Calculated properties

formula & symmetry & functional & cell volume per atom [Å³/atom] & lab value \\
\hline
I3La4Pt2 & P-3m1 & r2SCAN+rVV10 & 34.0 & - \\
Ni3Ti2Zr3 & P63/mcm & r²SCAN & 16.6 & - \\
Ca3In2Pt2 & Pbcm & r²SCAN & 24.7 & - \\
Ag3Pt4 & Cm & r²SCAN & 16.0 & - \\
AlLi2Pt2Zn3 & P-4m2 & r²SCAN & 13.8 & - \\
Ge2O8PaY & I-4m2 & r²SCAN & 13.2 & - \\
Cl6Mn2Zn & C2/c & r2SCAN+U+rVV10 & 22.8 & - \\
3R-CaGe2 & R-3m & r²SCAN & 23.9 & - \\
Au4Ca2Pt3 & Fmmm & r²SCAN & 18.9 & - \\
C14H8O2N2Br2 & P-1 & r2SCAN+rVV10 & 10.8 & volume = 11.17 Å³/atom (153 K, diffraction) \\
F5O7V4 & P1 & r2SCAN+U & 12.5 & - \\
Al3FeSi2 & I4cm & r²SCAN & 14.3 & - \\